Calculated properties

DFT-r2SCAN run on NbGaGe (space group Cmcm) finished: bulk modulus = 145 GPa
DFT-r2SCAN run on Hf2Ni3Si (11-23) (space group R-3m), treated as non-magnetic finished: work function = 4.12 eV
DFT-r2SCAN run on GaMo4S8 (space group F-43m) finished: density = 5.03 g/cm³, energy above competing phases = -10 meV/atom, cohesive energy = 4.69 eV/atom
DFT-r2SCAN run on Lu2In (11-20) (space group P6_3/mmc) finished: surface energy = 1.04 J/m²
DFT-r2SCAN run on Ba2MnO4 (space group Pnma) finished: net moment = 0.00 μB per atom
DFT-HSE06 run on AlAsO3 (space group Pnma) finished: calculated least direct gap = 5.00 eV, calculated band gap with spin-orbit coupling = 4.89 eV, density = 5.08 g/cm³, energy above competing phases = 277 meV/atom
DFT-r2SCAN run on Tb5CoBi2 (space group Pnma) finished: volume = 27.6 Å³ per atom
DFT-r2SCAN run on HfZrRh2 (1 1 0) (space group Fm-3m), slab: large finished: adsorption energy of H by r2SCAN = -0.683 eV
r2SCAN+rVV10 run on Al2(CN2)3 (space group R-3c) finished: energy of formation = -0.57 eV per atom
DFT-r2SCAN run on Gd2Ni2In (space group Cmmm) finished: volume = 20.7 Å³ per atom
DFT-r2SCAN run on BaBi2Ta2O9 (1 1 0) (space group Cmc2_1) finished: surface energy = 0.95 J/m²
r2SCAN+rVV10 run on Cu2Al2Te3Se (space group C2) finished: energy of formation = -0.47 eV per atom
r2SCAN+rVV10 run on Sc5AsTe5 (space group C2/m) finished: density = 5.42 g/cm³, energy above competing phases = 45 meV/atom, cohesive energy = 4.76 eV/atom, states at Fermi level = 0.43 per eV per atom
DFT-r2SCAN run on Ni13Ga3Ge6 (space group P3121) finished: energy of formation = -0.30 eV per atom
RPA, on RPBE's structures run on wurtzite InP (11-20) (space group P6_3mc), sites: 1 finished: adsorption energy of H in the RPA = 0.57 eV
RPBE run on Pd16B3 (space group C2/c) (remark: on (310)) finished: double layer's capacitance in RPBE = 17.0 μF/cm², potential of zero charge in RPBE = -0.06 V
r2SCAN+rVV10 run on RbPt2Se3 (space group R-3m) finished: bulk modulus = 34 GPa
HSEsol run on 3R-CuScO2 finished: calculated band gap = 3.56 eV [lab value: optical gap = 3.88 eV (3-layer polytype, powder, UV-vis absorption spectra)]
DFT-r2SCAN run on ZrGe2 (space group Cmcm), F at an interstitial site (remark: sensitive to the k-mesh) finished: binding energy of one added F atom = 1.02 eV
DFT-r2SCAN run on HfCo2Al5 (space group I4/mmm), (114) surface finished: work function = 4.55 eV
DFT-r2SCAN run on scheelite-type TbTaO4 finished: density = 8.98 g/cm³, energy above competing phases = 15 meV/atom
DFT-r2SCAN run on Ba4IrO6 (11-20) (space group R-3c) finished: adsorption energy of CO on a metal or metalloid ion = -0.40 eV
r2SCAN+U run on low-temperature clinopyroxene LiVSi2O6 (1 1 0), on: cation finished: adsorption energy of O on a metal or metalloid ion = 0.57 eV
DFT-PBEsol run on TaGe2 (space group P6222), (0001) surface finished: work function = 4.43 eV